r²SCAN+D4 predicts that Sr2ZnTeO6 (space group C2/m) has an ε(0) of 16.4. When it is measured, the static permittivity is 14.1 (powder).